Calculated properties

At the PET-MAD-S 1.6 (machine-learned potential) level, KAgSe (space group P4/nmm) shows an average volume per atom of 26 Å3/atom. In experiments on it, the volume is 25.84 Å³/atom (diffraction). At the HSE03 level, Rh2MgIn (space group P4/mmm) shows an average volume per atom of 16 Å3/atom. At the MACE-MPA-0 (machine-learned potential) level, Cd2Si2PSb3 (space group C2) shows an average volume per atom of 28 Å3/atom. According to r2SCAN+rVV10, Hf3Pt2SSe9 (space group P3m1) (+1% uniaxial strain along [1-100]) has an average volume per atom of 24 Å3/atom.